According to r2SCAN+D3(BJ), AsFO [P-1] (remark: doubtful) has a cell length a of 4.189 angstrom, a cell length b of 4.669 angstrom and a lattice parameter c of 5.244 angstrom. According to r2SCAN+rVV10, h-BN (+1.5% shear strain between [0001] and [1-100]) (remark: doubtful: the differences between the cells may be largely numerical noise or rounding; without LO-TO splitting) has a maximum zone-center phonon frequency (no LO-TO splitting) of 1371 cm^-1. In the lab, unstrained BN (hexagonal, P63/mmc) shows a highest zone-centre phonon of 1370 cm⁻¹ (Lorentz oscillator parameters from literature infrared data). According to DFT (LDA), CdGaNi2 [P4/mmm] has a N(E) within ~0.2 eV of EF of 0.537 states/eV per atom and an average electron speed at the Fermi level of 5.322 10⁵ m/s. At the hybrid DFT (HSE06) level, NbAuAl [P63/mmc] shows an elastic stiffness coefficient c33 of 261.6 GPa, an elastic stiffness coefficient c44 of 79.72 GPa, an isotropic Poisson ratio (VRH) of 0.300, a polycrystalline longitudinal sound velocity of 5.136 km s⁻¹, a polycrystalline shear wave velocity of 2.746 km s⁻¹ and a Debye characteristic temperature from elastic data of 357.8 K. According to AM05, O5SnW [Cm] (remark: doubtful) has an electron effective mass m* of 0.64 m_e. According to BLYP, NbNiCuIn [F-43m] has a volume of 15.8 Å³ per atom. According to DFT (r2SCAN), InB2P2Sb [P3m1] has a volume of 18.3 Å³ per atom. At the PET-OMat-S (machine-learned potential) level, La2HfZrGe2 [Immm] shows a lowest zone-center optical phonon frequency (negative if imaginary) of 73.44 cm^-1.